DFT results

| Formula | Space group | Case | expt. | Functional | Remark | Result |
|---|---|---|---|---|---|---|
| Cr2GeC MAX phase | P63/mmc | - | - | revTPSS | - | volume 11.0 Å³/atom |
| Rb3Ta2AsS11 | Cc | - | - | HSE06+D3 | - | energy of formation -0.97 eV/atom |
| Cu2BaGeS4 | P3121 | geometry: r2SCAN | band gap = 2.47 eV (powder) | CAM-B3LYP | - | theoretical least direct gap 5.14 eV |
| Ni31Si12 | P321 | - | - | revPBE+D3 | - | spin moment of Ni 0.00 μB |
| Heusler Ni2VSn | Fm-3m | - | volume = 13.74 Å³/atom (diffraction) | PET-OMat (a learned potential that was trained on PBE), at its own relaxed structure and not DFT's | in space group I4/mmm | volume 13.8 Å³/atom |
| KInTe2O6 | Pnma | - | - | r²SCAN+rVV10 | - | theoretical band gap 3.16 eV |
| green phase CuTm2BaO5 | - | - | - | revPBE | - | energy of formation -2.57 eV/atom |
| kalininite (zinc thiochromite) | - | - | saturation moment per atom = 0.8571 μB (single crystal, in a saturating field, 1.5 K, pulsed-field magnetisation) | DFT (r2SCAN) | - | net moment 0.86 μB/atom |
| Cu3Au-type PbPd3 | - | - | formation enthalpy = -118 kJ/mol (give or take 0.032, by direct synthesis calorimetry) | LAK | - | energy of formation -0.25 eV/atom |
| hexagonal rhenium diboride | - | - | bulk modulus = 360 GPa (hexagonal ReB2, synchrotron powder XRD in diamond anvil cell) | r²SCAN+D3 | - | bulk modulus 361 GPa |
| Ce2O3 (cerium(III) oxide) | P-3m1 | - | - | BLYP | - | spin moment of Ce 0.86 μB |
| calcite calcium carbonate | R-3c | - | a = 4.99, c = 17.002 Å (trigonal) | BEEF-vdW | - | lattice constant a 5.062 Å; lattice constant c 17.405 Å |